Simulation summary

Task: estimate the SevenNet-l3i5 (machine-learned potential) result for Co2Ag2AlSb (space group P3m1).
Answer: lowest optical phonon frequency at Γ (imaginary shown as negative) 75.98 1/cm

Task: estimate the PBE result for C54-titanium disilicide (+1% uniaxial deformation along [001]).
Answer: electronic density of states near the Fermi level (within about 0.2 eV) 0.380 states/eV per atom and uniaxial tensile stress (negative in compression) 3.741 GPa

Task: estimate the PBE result for TaWN2 (space group No. 156) (+2% uniaxial deformation along [0001]).
Answer: electronic density of states near the Fermi level (within about 0.2 eV) 0.823 states/eV per atom, average Fermi velocity 2.512 10⁵ m/s, energy difference ΔE with respect to the unstrained lattice 4.804 meV atom⁻¹ and uniaxial tensile stress (negative in compression) 6.013 GPa

Q: What does rigid-ion Morse (force field) give for Zn2SnSiO6 (space group No. 146)?
A: The lowest optical phonon frequency at Γ (imaginary shown as negative) is 139.2 1/cm.

Task: estimate the CHGNet 0.3.0 (machine-learned potential) result for cinnabar-type cadmium telluride (space group No. 152) (-3% biaxial strain parallel to (10-10)).
Answer: energy difference ΔE with respect to the unstrained lattice 6.199 meV atom⁻¹ and mean in-plane stress σ∥ (positive = tensile) -1.058 GPa

Q: What does PBE give for delta′-dititanium nitride (-1.5% biaxial strain parallel to (001))?
A: The electronic density of states near the Fermi level (within about 0.2 eV) is 0.415 states/eV per atom, the energy difference ΔE with respect to the unstrained lattice is 8.549 meV atom⁻¹ and the mean in-plane stress σ∥ (positive = tensile) is -7.322 GPa.

Q: What does MACE-MPA-0 (machine-learned potential) give for Ru2Ni (space group No. 225) (remark: without LO-TO splitting)?
A: The highest phonon wavenumber at q = 0 (without LO–TO splitting) is 244 1/cm.

Q: What does PBEsol give for tetragonal BaTiO3 (space group P4mm)?
A: The mass per unit volume is 6.072 g/cc, the average nearest-neighbor distance is 2.086 Å, the a is 3.963 Å and the unit cell dimension c is 4.062 Å.
When it is measured, the density is 6.06 g/cm³ (tetragonal, single crystal, 299 K) and a = 3.995, c = 4.033 Å (tetragonal perovskite, powder, XRD Rietveld refinement).

Q: What does r2SCAN give for HfZrS2Se2 (space group No. 8) (+1.5% uniaxial deformation along [001])?
A: The computed Eg (direct) is 0.767 eV.

Q: What does PBE+D3(BJ) give for InGa3Te4 (space group No. 156) (+1% uniaxial deformation along [1-100])?
A: The a is 4.167 Å, the mass per unit volume is 5.543 g/cc, the average nearest-neighbor distance is 2.631 Å, the shortest Ga–X distance (X in the first shell) is 2.445 Å, the longest Ga–neighbour distance in the first coordination sphere is 2.713 Å and the average lateral strain is -0.214 %.

Task: estimate the PBEsol result for rocksalt vanadium monocarbide (+1% biaxial strain parallel to (001)).
Answer: electronic density of states near the Fermi level (within about 0.2 eV) 0.556 states/eV per atom, average Fermi velocity 4.736 10⁵ m/s, energy difference ΔE with respect to the unstrained lattice 3.972 meV atom⁻¹ and mean in-plane stress σ∥ (positive = tensile) 7.397 GPa

Task: estimate the r2SCAN result for Ca2RuO4 (space group Cmce).
Answer: electronic density of states near the Fermi level (within about 0.4 eV) 0.220 states/eV per atom, electron spin polarization in an energy window around EF -80.46 % and highest spin moment of any atom 1.452 μB
In the lab, Ca2RuO4 (S-Pbca (insulating)) shows an ordered moment of 1.3 μB (for Ru, neutron powder diffraction).

Q: What does PBE give for TaNb3As2Sb2 (space group Cm)?
A: The lowest optical phonon frequency at Γ (imaginary shown as negative) is 93.22 1/cm.

Task: estimate the PBEsol result for AuAg3 (space group No. 221) (using the AuZn3 cell parameters) (remark: doubtful).
Answer: average Fermi velocity 11.16 10⁵ m/s

Q: What does PBEsol give for GeSn2N4 (space group P21/m) (+1% uniaxial strain along [001])?
A: The effective mass of electrons is 0.13 m0.

Q: What does r2SCAN give for Cr3RuAs4 (space group No. 10)?
A: The magnetic moment per atom is 1.0 μB/atom.

Task: estimate the PBE result for LiZnC12 (space group No. 191) (+1.6% (11-20) biaxial strain, out-of-plane dimension fixed).
Answer: electronic density of states near the Fermi level (within about 0.4 eV) 0.134 states/eV per atom, energy difference ΔE with respect to the unstrained lattice 6.213 meV atom⁻¹ and mean in-plane stress σ∥ (positive = tensile) 4.473 GPa

Task: estimate the SevenNet-l3i5 (machine-learned potential) result for Ba3TaTi2O9 (space group P4/mmm).
Answer: cell volume per atom 14 Å³/atom

Task: estimate the PBE result for lanthanum scandate (space group No. 12) (remark: doubtful).
Answer: effective mass of electrons 2.89 m0

Task: estimate the PBEsol result for Cs2LuAgI6 (space group No. 225).
Answer: cell volume per atom 41 Å³/atom

Task: estimate the PET-OMat-S (machine-learned potential) result for InAlSb2 (space group No. 160) (using the GaAlSb2 cell parameters).
Answer: G_VRH 17.75 GPa, Young's modulus (Voigt–Reuss–Hill average) 48.82 GPa, elastic stiffness constant C11 93.99 GPa, elastic stiffness constant C12 52.89 GPa, elastic stiffness constant C13 47.75 GPa and elastic stiffness constant C33 100.9 GPa

Q: What does CHGNet 0.3.0 (machine-learned potential) give for MgCd3Mn4O8 (space group P3m1) (remark: not the ground state)?
A: The elastic stiffness constant C44 is 17.25 GPa, the isotropic Poisson ratio (VRH) is 0.385, the polycrystalline longitudinal sound velocity is 4.474 km s⁻¹, the polycrystalline transverse sound velocity is 1.933 km s⁻¹ and the Debye temperature ΘD from the average sound velocity is 263.6 K.

Task: estimate the PBE result for In4NPAs2 (space group No. 8).
Answer: mass per unit volume 5.447 g/cc, average nearest-neighbor distance 2.416 Å, a 13.52 Å, lattice constant b 8.203 Å, unit cell dimension c 9.843 Å and conventional-cell β 133.1 degrees

Q: What does r2SCAN give for PdNiGeSi (space group No. 6) (+1.6% uniaxial deformation along [100])?
A: The electronic density of states near the Fermi level (within about 0.2 eV) is 0.296 states/eV per atom.